crystal & space group & system & theory & remark & result & experiment \\
\hline
C$_{6}$H$_{16}$O$_{14}$ & P-1, triclinic & pressure: 2 GPa & r2SCAN & - & theoretical smallest direct gap 6.067 eV & - \\
rocksalt calcium oxide & - & uniaxial strain ∥ [110]: +1.2% & TM & - & theoretical smallest direct gap 3.944 eV & unstrained CaO (NaCl type, Fm-3m): smallest direct gap = 6.88 eV (single crystal, 2 K, direct gap at X point) \\
CSe$_{2}$ (carbon diselenide) & P4$_{2}$/mnm, tetragonal & pressure: 4.5 GPa & HSE06+D3 & - & theoretical smallest direct gap 2.239 eV & - \\
SnO$_{2}$ (tin dioxide) & I4/m, tetragonal & - & PBEsol & - & theoretical smallest direct gap 2.051 eV & SnO2 (rutile, P42/mnm): band gap = 3.7 eV (0 K) \\
C$_{6}$H$_{4}$F$_{8}$N$_{2}$O$_{6}$ & P-1, triclinic & uniaxial strain ∥ [100]: -1% & HSE06+D3 & - & theoretical smallest direct gap 6.421 eV & - \\
chalcopyrite zinc germanium arsenide & - & uniaxial strain ∥ [100]: +2.4% & vdW-DF & doubtful: the gap is so narrow that the bands may be crossed or inverted & theoretical smallest direct gap 0.065 eV & unstrained ZnGeAs2 (chalcopyrite, I-42d): band gap = 1.15 eV (300 K) \\
GaInBi$_{2}$C$_{2}$O$_{2}$ & P3m1, trigonal & - & HLE17 & - & theoretical smallest direct gap 1.006 eV & - \\
AgLuS$_{2}$ & I4$_{1}$md, tetragonal & pressure: 6 GPa & PBEsol & - & theoretical smallest direct gap 2.371 eV & - \\
SrSiVBiO$_{8}$ & P3, trigonal & - & LC-ωPBE & - & theoretical smallest direct gap 8.175 eV & - \\
C$_{3}$H$_{9}$Br$_{2}$IS & C2/c, monoclinic & pressure: 2 GPa & PBEsol & - & theoretical smallest direct gap 2.303 eV & - \\
Zn$_{3}$P$_{2}$O$_{8}$ & P-1, triclinic & - & GW (G₀W₀@r²SCAN) & - & theoretical smallest direct gap 6.317 eV & - \\
MnSe (manganese selenide) & P-3m1, trigonal & (0001) biaxial strain, ε = +2% & HSE06 & - & theoretical smallest direct gap 2.726 eV; largest atomic spin magnetic moment 4.444 μB; median optical transition energy 6.286 eV & MnSe (F-43m): band gap = 3.4 eV (film) \\
C$_{2}$H$_{4}$FNS & P-1, triclinic & pressure: 2 GPa & HSE06+D3 & - & theoretical smallest direct gap 4.114 eV & - \\
C$_{20}$H$_{14}$F$_{4}$O$_{4}$ & P-1, triclinic & pressure: 0.5 GPa & HSE06+D3(BJ) & - & theoretical smallest direct gap 3.553 eV & - \\
La$_{2}$Hf$_{2}$O$_{7}$ (lanthanum hafnate) & P2$_{1}$, monoclinic & - & DD-RSH-CAM+SOC & - & theoretical smallest direct gap 7.094 eV & - \\
C$_{6}$H$_{13}$ClN$_{2}$ & Cmc2$_{1}$, orthorhombic & pressure: 3 GPa & HSE06+D3(BJ) & - & theoretical smallest direct gap 6.321 eV & - \\